Computed values

| Formula | Space group | Case | Method | Result | experimental value |
|---|---|---|---|---|---|
| monoclinic NaLiV₂O₆ | C2/c, monoclinic | - | HSE | computed smallest direct gap 4.73 eV | - |
| Zn2(NH2)F3 | Pnma | - | r2SCAN+rVV10 | ρ_calc 3.71 g/cc; crystal binding energy relative to isolated atoms 3.56 eV/atom | - |
| LiNiSn | R-3m | wavelength: 633, thickness: 10 | GGA-PBEsol | spectrally averaged (700–1350 nm) volume-normalised absorption of a small nanosphere in water 5.6 μm² per μm³; avg. imaginary dielectric constant from band-to-band transitions (800–2500 nm) 28.3 | - |
| rhombohedral Na₂Ca₂N | R-3m, rhombohedral | - | phonons alone in PBEsol, at 300 K | 300 K mean free path of conduction electrons 26.4 nm | - |
| hexagonal Zr₃Nb₂Ga₃B | P6₃/mcm, hexagonal | - | a learned potential, quasi-harmonic to first order, on a structure that the potential relaxed and DFT didn't | direction-averaged linear CTE at 300 K (MLIP) 7.2 ppm/°C; average linear CTE (300–1000 K, MLIP) 7.6 ppm/°C; MLIP-predicted mode-averaged Gruneisen parameter at T = 300 K 1.40; (∂P/∂T)_V at 300 K from a machine-learned interatomic potential 3.10 MPa/K; linear thermal expansion coefficient along the a axis at 300 K from a machine-learning potential 8.3 ppm/°C; MLIP-predicted axial thermal expansion coefficient α_b at 300 K 8.3 ppm/°C | - |
| tetragonal PbTiO₃ | - | - | HSE | average volume per atom 14 Å³/atom | volume 12.66 Å³/atom (90 K, diffraction) |
| rhombohedral NaLiNb₂O₆ | R3, rhombohedral | - | evGW0 | computed E_gap 5.4 eV | - |
| hexagonal BaCo₂Al₉ | P6/mmm, hexagonal | - | phonons alone in PBEsol, at 300 K | 300 K mean free path of conduction electrons 22.0 nm | - |
| beta-ZrNI | - | - | HSE | computed smallest direct gap 2.72 eV | - |
| rhombohedral ScI₃ | R-3, rhombohedral | non-spin-polarized | r²SCAN | formation enthalpy -1.4 eV/atom | ScI3 (FeCl3 type, R-3): formation enthalpy -552 kJ/mol (298 K) |
| alpha-B₂O₃ | - | - | HSE | computed E_gap 8.5 eV | band gap 9.0 eV (α, hexagonal) |
| cubic La₄AlSe₃ | Pm-3m, cubic | - | a learned potential, quasi-harmonic to first order, on a structure that the potential relaxed and DFT didn't | direction-averaged linear CTE at 300 K (MLIP) 9.6 ppm/°C; average linear CTE (300–1000 K, MLIP) 9.9 ppm/°C; MLIP-predicted mode-averaged Gruneisen parameter at T = 300 K 1.44; (∂P/∂T)_V at 300 K from a machine-learned interatomic potential 2.01 MPa/K; linear thermal expansion coefficient along the a axis at 300 K from a machine-learning potential 9.6 ppm/°C; MLIP-predicted axial thermal expansion coefficient α_b at 300 K 9.6 ppm/°C | - |